First-principles data

1. Hg2BiCl in R3m, at 1.5 GPa: PBE cell volume per atom 35 Å³ per atom
2. Si3Ge5 in P-43m, -0.5% biaxial strain in the (001) plane: LDA (remark: without LO-TO splitting) highest Γ-point phonon frequency 413 1/cm
3. GaAlAsSb in Pmm2, no. 25: MACE-MPA-0 (machine-learned potential) formation energy from the elements -0.3 eV/atom
4. SrPbHf2O6 in Pmm2, no. 25: revTPSS (remark: doubtful: it includes the strain energy of another functional's geometry) formation energy from the elements -3.0 eV/atom
5. GaAl2N3 in Cm: PBE calculated Eg 3.2 eV [measured: GaAl2N3 (alloy, P63mc): band gap = 4.87 eV (film, optical transmittance and reflectance)]
6. alpha-cobalt in P6_3/mmc, no. 194, uniaxial [0001] strain of +2%: r2SCAN calculated Eg 0.0 eV [measured: unstrained Co (P63/mmc): band gap = 0 eV (a metal, no gap)]
7. Cr4VN5 in R-3m, no. 166: PBEsol cell volume per atom 8 Å³ per atom
8. Tm2FeSi2 in C2/m, no. 12: PBE lattice parameter along the a axis 10.32 Å, b lattice parameter 4.108 Å, unit-cell parameter c 9.832 Å, β (conventional cell) 119.1 deg
9. LaBi3 in Pm-3m, no. 221: RPBE cell volume per atom 33 Å³ per atom
10. CoNiIn2 in P4/mmm, no. 123, -0.8% (001) biaxial strain: PBEsol strain component in the direction normal to (001) 1.206 %
11. MgFeO3 in R-3, +3% biaxial strain in the (0001) plane: PBE net spin moment 0.4 μ_B/atom
12. zirconium germanate (ZrGeO4) in Pmn2_1, no. 31, +1.5% (100) biaxial strain: MS2 reciprocal of the direction-averaged inverse hole effective mass 1.891 m₀, energy difference ΔE with respect to the unstrained lattice 5.387 meV/atom, half-trace of the in-plane stress tensor (compression negative) 5.314 GPa
13. zinc blende ZnS, applied [001]–[110] shear of +2.25%: PET-MAD-S 1.6 (machine-learned potential) wavenumber of the lowest-lying optical phonon at the Brillouin zone centre (negative if imaginary) 274.6 1/cm
14. SiGe3 in P-4m2, no. 115, +2.4% (001) biaxial strain: SevenNet-l3i5 (machine-learned potential) wavenumber of the lowest-lying optical phonon at the Brillouin zone centre (negative if imaginary) 102.8 1/cm
15. CrMoN2 in Pmm2, no. 25, in the WMoN2 lattice: PBEsol DOS within ~0.2 eV of EF 0.827 states/eV per atom, spin polarisation of the electronic states near the Fermi level 32.64 %, largest atomic spin magnetic moment 1.114 μB
16. Bi2Sb4Se6Te3, two-dimensional crystal, under an in-plane biaxial strain of -1.2%: PBE+D3(BJ) electron affinity (EA) 4.7 eV
17. Li2PdO2 in Immm, no. 71, in the Li2CuO2 lattice: r2SCAN mean distance to the closest neighbouring atom 1.908 Å, average distance from the Pd site to its 4 nearest neighbors 2.015 Å
18. zinc blende cadmium telluride, uniaxial [111] strain of -1%: PBEsol (remark: doubtful) ε∞ (isotropic average) 9.482, long-wavelength index of refraction (isotropic average) 3.079 [measured: unstrained CdTe (F-43m): electronic permittivity = 7.1, refractive index = 2.69 (at 10000 nm, 298 K)]
19. InGe2N in P6_3/mmc, no. 194: MACE-MPA-0 (machine-learned potential) (remark: without LO-TO splitting) highest Γ-point phonon frequency 181 1/cm
20. CdHg2Zn2S5 in Imm2, no. 44, under biaxial strain of +1.5% in the (010) plane, other dimensions fixed: r2SCAN average electron effective mass 0.12 m₀
21. SnSiO4 in Cmmm, no. 65, under biaxial strain of -3% in the (001) plane, other dimensions fixed: PBEsol calculated lowest direct bandgap 2.880 eV
22. HgMgSnSe2S2 in C2: PBEsol density ρ 5.032 g cm⁻³, mean distance to the closest neighbouring atom 2.479 Å, lattice parameter along the a axis 8.112 Å, b lattice parameter 11.04 Å, unit-cell parameter c 5.786 Å, β (conventional cell) 133.9 deg
23. Fe2PtPd5 in P4/mmm, no. 123: PBEsol density ρ 12.40 g cm⁻³, mean distance to the closest neighbouring atom 2.702 Å, lattice parameter along the a axis 3.822 Å, unit-cell parameter c 7.688 Å, average distance from the Fe site to its 12 nearest neighbors 2.708 Å
24. K2NiF4-type strontium orthostannate in I4/mmm, no. 139, -0.8% (110) biaxial strain: HSE06@PBE calculated Eg 4.6 eV [measured: unstrained Sr2SnO4 (Cmce): optical gap = 4.6 eV (roughly, at an unstated temperature, by optical absorption)]
25. Cu6SeS5 in P3m1, no. 156: r2SCAN+SOC (remark: doubtful: it includes the strain energy of another functional's geometry) formation energy from the elements -0.3 eV/atom
26. Cs4KF5 in C2/m, no. 12: HSE06@PBE calculated lowest direct bandgap 7.537 eV
27. Ga2PSb in P-4m2, no. 115, +1% (001) biaxial strain: PBE+D4 (remark: doubtful: the gap is so narrow that the bands may be crossed or inverted) calculated Eg 0.1 eV
28. molybdenum disulfide (MoS2), two-dimensional crystal, uniaxial strain of +3% parallel to the shortest primitive vector: PBEsol calculated Eg 1.6 eV
29. BiVSe4 in P-6m2, +1.5% biaxial strain in the (0001) plane: LAK net spin moment 0.2 μ_B/atom
30. CoAg2Cu in Pmm2, at 6 GPa: LDA net spin moment 0.4 μ_B/atom
31. LiTl3Ga3Bi in P4mm: revPBE+D3(BJ) (remark: doubtful) DOS within ~0.2 eV of EF 0.254 states/eV per atom
32. Fe2AsCl, two-dimensional crystal, uniaxial Δa/a0 = +1.6% at fixed transverse dimensions, with a the shortest lattice vector: PBEsol mean distance to the closest neighbouring atom 2.406 Å, vertical height h between the lowest and highest atoms 3.390 Å, shortest Fe–X distance (X in the first shell) 2.404 Å, longest Fe bond length in the first coordination shell 2.419 Å